DFT results

Crystal & Symmetry & Case & observed & Method & Remark & Result \\
\hline
monoclinic yttrium niobate & P2$_{1}$/c, #14 & -0.5% biaxial strain parallel to (100) & unstrained YNbO4 (C2/c): volume 12.36 Å³/atom (diffraction) & DFT-LDA & - & average volume per atom 12.6 Å^3/atom \\
orthorhombic MnFe$_{2}$Pd$_{4}$Ni$_{5}$ & Pmmm, #47 & - & - & PET-OMat-S (machine-learned potential) & - & bulk elastic modulus 166 GPa \\
hexagonal PdRuSi & P$\bar{6}$2m, #189 & - & - & DFT (PBEsol) & - & net magnetic moment μ 0.08 μ_B/atom \\
rhombohedral KTaS$_{3}$ & R3m, #160 & at p = 2 GPa & - & r2SCAN meta-GGA & - & a-axis lattice constant 6.810 Å; lattice constant c 8.474 Å; volumetric mass density 4.628 g/cm^3; average nearest-neighbor distance 2.495 Å \\
scheelite strontium tungstate & I4$_{1}$/a, #88 & at p = 8 GPa & - & HSE06 hybrid DFT & - & computed band gap 5.84 eV \\
orthorhombic SrGe$_{6}$N$_{8}$ & Imm2, #44 & - & - & r2SCAN meta-GGA & - & hole effective mass (harmonic mean over directions) 1.351 m₀ \\
trigonal Ti$_{2}$Nb$_{3}$CrN$_{6}$ & P3m1, #156 & +2% strain along the [11$\bar{2}$0] axis, no transverse cell relaxation & - & WC & - & average DOS within approximately ±0.4 eV of the Fermi level 0.429 states/eV per atom; spin polarization around the Fermi energy -1.64 %; largest atomic spin magnetic moment 2.232 μB \\
Fe2CoNi & I4/mmm & - & - & DFT (PBE) & - & average volume per atom 11.3 Å^3/atom \\
monoclinic ordered PdNiSi$_{0.5}$Ge$_{1.5}$ & Pm, #6 & - & - & MACE-MPA-0 (machine-learned potential) & without LO-TO splitting & top zone-centre optical mode 302 cm^-1 \\
monoclinic Zr$_{2}$TiSnS$_{8}$ & P2/m, #10 & -0.75% uniaxial strain parallel to [100] & - & PBE+D3(BJ) & - & average volume per atom 21.0 Å^3/atom \\
NaLiS2 & P63/mmc & +1.5% biaxial strain in the (0001) plane & - & DFT-LDA & - & computed smallest valence-to-conduction band gap at the same k-point 0.893 eV \\
tetragonal ordered PbHf$_{0.5}$Ti$_{0.5}$O$_{3}$ & P4mm, #99 & - & - & DFT (PBE) & - & volumetric mass density 8.853 g/cm^3; average nearest-neighbor distance 2.078 Å; a-axis lattice constant 4.029 Å; mean Hf-site bond distance (CN = 5) 2.039 Å \\
tetragonal VHf$_{2}$NbO$_{8}$ & I$\bar{4}$, #82 & cell parameters taken from AlHf$_{2}$NbO$_{8}$ & - & AM05 & - & largest atomic spin magnetic moment 1.419 μB \\
trigonal SrCu$_{2}$Sb$_{2}$ & P$\bar{3}$m1, #164 & - & - & MACE-MPA-0 (machine-learned potential) & - & average volume per atom 25.7 Å^3/atom \\
SnSeTe & - & two-dimensional crystal & - & DFT (PBEsol) & without LO-TO splitting & top zone-centre optical mode 194 cm^-1 \\
rhombohedral Cs$_{4}$PbCl$_{6}$ & R$\bar{3}$c, #167 & -0.8% biaxial strain parallel to (11$\bar{2}$0) & - & DFT (PBE) & - & conduction-band effective mass 1.19 m₀ \\
Hf2Pd & I4/mmm & on the lattice of Ti2Pd & - & DFT (PBE) & - & average DOS within approximately ±0.2 eV of the Fermi level 0.475 states/eV per atom \\
hexagonal Ti$_{3}$Co$_{3}$Ge$_{2}$Si & P$\bar{6}$, #174 & - & - & LDA (VWN) & - & average DOS within approximately ±0.2 eV of the Fermi level 0.780 states/eV per atom \\
monoclinic Hf$_{4}$AuAgAl$_{6}$ & C2/m, #12 & -2% biaxial strain parallel to (001) & - & DFT (PBEsol) & doubtful & E$_{strained}$ − E$_{unstrained}$ 13.15 meV/atom \\
trigonal ordered Na$_{0.5}$Li$_{2.5}$As & P3m1, #156 & - & - & DFT (PBEsol) & - & G$_{H}$ 24.70 GPa; Hill-averaged Young's modulus 59.27 GPa; c$_{11}$ 77.79 GPa; c$_{12}$ 18.05 GPa; c$_{13}$ 11.28 GPa \\
tetragonal InScSe$_{2}$ & I4/mcm, #140 & - & - & DFT-LDA & - & average volume per atom 25.0 Å^3/atom \\
monoclinic GeSi$_{2}$O$_{6}$ & C2, #5 & +1.5% biaxial strain parallel to (100) & - & SevenNet-0+D3(BJ) (machine-learned potential) & - & E$_{strained}$ − E$_{unstrained}$ 1.580 meV/atom; average in-plane stress (σ$_{xx}$ + σ$_{yy}$)/2 (tensile > 0) 1.309 GPa \\
orthorhombic zinc silicon nitride & - & at p = 5 GPa & - & r2SCAN meta-GGA & - & hole effective mass (harmonic mean over directions) 1.177 m₀ \\
cristobalite-type BAsO4 & I-4 & -3% biaxial strain in the (001) plane & - & HSE06@PBE & - & computed smallest valence-to-conduction band gap at the same k-point 6.728 eV \\
trigonal ordered TaW$_{0.5}$Mo$_{0.5}$Se$_{4}$ & P3m1, #156 & - & - & PBE+D3(BJ) & - & a-axis lattice constant 3.353 Å; lattice constant c 25.37 Å; volumetric mass density 8.557 g/cm^3; average nearest-neighbor distance 2.564 Å; shortest bond length from Ta to its first coordination sphere 2.581 Å; d$_{max}$ from Ta to its first coordination shell 2.582 Å \\
Cu2O & Pn-3m & - & Poisson's ratio 0.455 (Cu2O type, Hill average from single-crystal elastic constants, ultrasonic pulse), longitudinal speed of sound 4.5 km/s (single crystal) & DFT (PBEsol) & - & isotropic Poisson ratio (VRH) 0.479; speed of sound (longitudinal, polycrystalline) 4.683 km/s \\
orthorhombic ordered Sn$_{0.5}$Si$_{0.25}$Ge$_{0.25}$O$_{2}$ & Immm, #71 & +3% biaxial strain parallel to (001) & - & DFT (PBE) & - & conduction-band effective mass 0.15 m₀ \\
tetragonal Sc$_{2}$S$_{2}$Se & I$\bar{4}$m2, #119 & at p = 1.5 GPa & - & MACE-MPA-0 (machine-learned potential) & - & average volume per atom 23.8 Å^3/atom \\
monoclinic HfSnSe$_{4}$ & C2/m, #12 & +1.2% biaxial strain parallel to (100) & - & PBE+D3(BJ) & - & E$_{strained}$ − E$_{unstrained}$ 2.619 meV/atom; average in-plane stress (σ$_{xx}$ + σ$_{yy}$)/2 (tensile > 0) 1.425 GPa \\
orthorhombic ordered HgTe$_{0.5}$S$_{0.5}$ & Imma, #74 & - & - & DFT (PBE) & - & volumetric mass density 5.151 g/cm^3; average nearest-neighbor distance 2.515 Å; a-axis lattice constant 7.251 Å; b lattice parameter 7.370 Å; lattice constant c 13.53 Å; first-shell ⟨d⟩ at the Hg site 3.929 Å \\
Pb2Se2VO8Cl & P21 & +0.75% shear strain between [010] and [100] & - & PET-OMat-S (machine-learned potential) & - & E$_{strained}$ − E$_{unstrained}$ 0.083 meV/atom; shearing stress 0.195 GPa \\
cubic manganese metal & Im$\bar{3}$m, #229 & - & - & WC & - & average DOS within approximately ±0.2 eV of the Fermi level 2.065 states/eV per atom; average v$_{F}$ 3.270 10⁵ m/s \\